{"formula": "Ta2Sn3Te10", "sg": "P-3m1", "case": "+3% biaxial strain in the (0001) plane, other dimensions held", "xc": "BEEF-vdW", "computed electronic band gap [eV]": 0.00}
{"formula": "monoclinic PdNiGe2", "sg": "No. 11", "case": "at 12 GPa", "xc": "LDA", "computed electronic band gap [eV]": 0.00}
{"formula": "rock-salt sodium fluoride", "sg": "No. 225", "case": "+1.6% biaxial strain in the (001) plane", "measured": "unstrained NaF (Fm-3m): band gap 11.5 eV", "xc": "PBEsol+D3(BJ)", "computed electronic band gap [eV]": 6.27}
{"formula": "tetragonal Nb2Rh2GaBi", "sg": "No. 122", "xc": "r2SCAN", "computed electronic band gap [eV]": 0.67}
{"formula": "tetragonal SbB4N5", "sg": "No. 82", "case": "on the lattice of AlB4N5", "xc": "HSE06", "computed electronic band gap [eV]": 0.71}
{"formula": "CaAgGa6", "sg": "P4/mmm", "case": "at 5 GPa", "xc": "LDA", "computed electronic band gap [eV]": 0.00}
{"formula": "cubic SrCaY4O8", "sg": "No. 216", "case": "-0.8% biaxial strain in the (001) plane", "xc": "HSE06", "computed electronic band gap [eV]": 5.54}
{"formula": "monoclinic C16H11BrO", "sg": "No. 14", "case": "at 1.5 GPa", "xc": "mTASK", "computed electronic band gap [eV]": 2.40}
{"formula": "hexagonal Ti5Pb3", "sg": "No. 193", "case": "+1.2% uniaxial strain along [0001]", "xc": "PBEsol", "computed electronic band gap [eV]": 0.00}
{"formula": "rhombohedral Sr3Sb2O8", "sg": "No. 166", "xc": "HSE06", "computed electronic band gap [eV]": 4.45}
{"formula": "hexagonal Fe3Sn", "sg": "No. 194", "case": "-0.5% uniaxial strain along [1-100]", "xc": "HISS", "computed electronic band gap [eV]": 0.00}
{"formula": "orpiment (arsenic trisulfide)", "case": "-3.6% uniaxial strain along [001]", "measured": "unstrained As2S3 (monoclinic, P21/c): band gap 2.5 eV", "xc": "revM11", "computed electronic band gap [eV]": 7.67}
{"formula": "cubic calcium telluride", "sg": "No. 221", "case": "at 1 GPa", "measured": "CaTe (Fm-3m) at ambient pressure: optical gap 4.1 eV", "xc": "HSE06", "computed electronic band gap [eV]": 0.35}
{"formula": "orthorhombic LaTaN2O", "sg": "No. 69", "case": "+1.5% biaxial strain in the (001) plane, other dimensions held", "measured": "unstrained LaTaN2O (monoclinic perovskite, C2/m): band gap 1.95 eV (powder, UV-vis diffuse reflectance)", "xc": "HSE06", "computed electronic band gap [eV]": 1.52}
{"formula": "Ag4SiGeS6", "sg": "Cm", "case": "at 4 GPa", "xc": "HSE06", "computed electronic band gap [eV]": 2.00}
{"formula": "cubic CaSnS3", "sg": "No. 221", "case": "at 12 GPa", "measured": "CaSnS3 (orthorhombic, Pnma): band gap 1.72 eV (film)", "xc": "PBEsol", "computed electronic band gap [eV]": 0.00}
{"formula": "rhombohedral ScZn3AlO6", "sg": "No. 160", "case": "at 1.5 GPa", "xc": "evGW0@r²SCAN", "computed electronic band gap [eV]": 4.51}
{"formula": "monoclinic FeTa2TeS5", "sg": "No. 8", "xc": "optB88-vdW", "computed electronic band gap [eV]": 0.00}
{"formula": "trigonal CrMo3C2N2", "sg": "No. 156", "xc": "WC", "computed electronic band gap [eV]": 0.00}
{"formula": "URhGa5", "sg": "P4/mmm", "case": "+0.8% uniaxial strain along [100]", "xc": "optB86b-vdW", "computed electronic band gap [eV]": 0.00}
{"formula": "Mg2Hg3Zn2S7", "sg": "R3m", "xc": "HSE06", "computed electronic band gap [eV]": 1.50}
{"formula": "monoclinic Al4Ge4Te3S", "sg": "No. 6", "xc": "GW (G0W0 from r²SCAN)", "computed electronic band gap [eV]": 1.52}
{"formula": "Mg3MoO6", "sg": "R3", "xc": "HSE06", "computed electronic band gap [eV]": 3.82}
{"formula": "La3NbO7", "sg": "Pnma", "case": "+2.4% biaxial strain in the (100) plane, other dimensions held", "measured": "unstrained La3NbO7 (phase not stated): band gap 3.9 eV (powder)", "xc": "evGW0@r²SCAN", "computed electronic band gap [eV]": 5.07}
{"formula": "B4PAsSb2", "sg": "Amm2", "xc": "HSE06", "computed electronic band gap [eV]": 1.29}
{"formula": "trigonal BaBiSbO6", "sg": "No. 149", "xc": "LDA", "computed electronic band gap [eV]": 1.76}
{"formula": "Heusler Ni2CuSn", "case": "+4.5% shear strain between [110] and [001]", "xc": "HSEsol", "computed electronic band gap [eV]": 0.00}
{"formula": "Cu3Au-type Pd3Sn", "case": "-3% biaxial strain in the (001) plane", "xc": "TM", "computed electronic band gap [eV]": 0.00}
{"formula": "SrCa2Cr3Ni3P6", "sg": "F222", "case": "at 3 GPa", "xc": "HSE06", "computed electronic band gap [eV]": 0.00}
{"formula": "tetragonal CaCu4As2", "sg": "No. 136", "case": "on the lattice of CaCu4P2", "xc": "HSE06", "computed electronic band gap [eV]": 0.00}
{"formula": "tetragonal AgAl3Bi2Se2", "sg": "No. 115", "xc": "r2SCAN", "remark": "doubtful: the gap is so narrow that the bands may be crossed or inverted", "computed electronic band gap [eV]": 0.11}
{"formula": "cubic CsLi3Ta4O12", "sg": "No. 204", "xc": "HSE06", "computed electronic band gap [eV]": 3.74}